Calculations on orthorhombic GaMgAsO (space group Pca2₁) with LDA (remark: doubtful: it includes the strain energy of another functional's geometry) yield a ΔEf of -1.42 eV atom⁻¹. Calculations on Mg3ZnS2Te2 (space group R3m) with r²SCAN yield a calculated band gap of 2.05 eV. With HSE06, we obtain for Cu2O (space group Pn-3m) a calculated direct band gap of 2.071 eV. When it is measured, the band gap is 2.1 eV (direct). With PBEsol, we obtain for monoclinic WMgS₄ (space group P2/c) a lowest ω_opt(Γ) (< 0 if imaginary) of 45.74 1/cm. With PBEsol, we obtain for orthorhombic Ag₃PS₄ (space group Pmn2₁) a V/N of 20.6 Å3/atom. As measured, Ag3PS4 (Pmn21) has a volume of 21.32 Å³/atom (diffraction). With r²SCAN, we obtain for tetragonal Pt₃Pd₅Si₄ (space group I4̄2m) a V/N of 15.3 Å3/atom. With MACE-MPA-0 (machine-learned potential), we obtain for KRbAl2Si2 (space group P4mm) a lowest ω_opt(Γ) (< 0 if imaginary) of 77.08 1/cm. With PBEsol, we obtain for Mg2SnS3O (space group Cm) a bulk modulus B0 of 42 GPa. Calculations on rhombohedral Ga₂CuLa (space group R3̄m) with HSE06 yield a ΔEf of -0.56 eV atom⁻¹. Calculations on hexagonal AlB₂ (space group P6/mmm) (uniaxial [0001] strain of -1%) with PBEsol yield a lowest ω_opt(Γ) (< 0 if imaginary) of 312.0 1/cm. Calculations on monoclinic VCl₂ (space group C2/m) ([010]–[001] shear strain: +4.5%) with rVV10 yield a magnetization M of 0.00 μB/atom. Calculations on A15 AuV₃ (space group Pm3̄n) (biaxial ε∥ = -1.6%, (110) plane) with PET-MAD-S 1.6 (machine-learned potential) yield a lowest ω_opt(Γ) (< 0 if imaginary) of 72.50 1/cm. With PBEsol, we obtain for rhombohedral TaLaBa₂O₆ (space group R3̄) (uniaxial [11̄00] strain of +2.4%) a V/N of 15.9 Å3/atom. Calculations on monoclinic AgBaPSe₃ (space group P2₁/m) with PBEsol yield a ΔEf of -0.67 eV atom⁻¹. Calculations on rhombohedral Sb₂S₂Se (space group R3̄m) with r²SCAN+D3(BJ) (remark: without LO-TO splitting) yield a highest-frequency Γ mode without LO–TO splitting of 282 1/cm. With r²SCAN+D3(BJ), we obtain for Sr2ZnMoO6 (space group I4/m) a V/N of 12.3 Å3/atom. As measured, Sr2ZnMoO6 (I4/m) has a volume of 12.46 Å³/atom (diffraction). Calculations on rhombohedral TiCdN₂ (space group R3̄m) with WC yield a hole eff. mass (directional harmonic avg.) of 0.359 m0. With vdW-DF-cx, we obtain for rhombohedral GaSCl (space group R3m) (in the unit cell of AlSCl) a calculated band gap of 2.53 eV. With PBEsol, we obtain for orthorhombic InMg₂ (space group Pmmn) a ΔEf of -0.10 eV atom⁻¹. With HSEsol+SOC, we obtain for orthorhombic BiLi₄Cs₂Sb (space group Pmm2) a bulk modulus B0 of 16 GPa. With HSE06, we obtain for Nb6VZn (space group I4/mmm) an electronic DOS in a window of about ±0.2 eV centered on the Fermi energy of 0.947 states/eV per atom. With LDA, we obtain for AlSBr (space group C2/m) a calculated direct band gap of 2.976 eV. Calculations on cubic ZrP (space group Fm3̄m) with MS0 yield a calculated band gap of 0.00 eV. Calculations on orthorhombic Ti₃TaSi₂Ge₂ (space group Pmmm) with PBEsol yield a ΔEf of -0.47 eV atom⁻¹.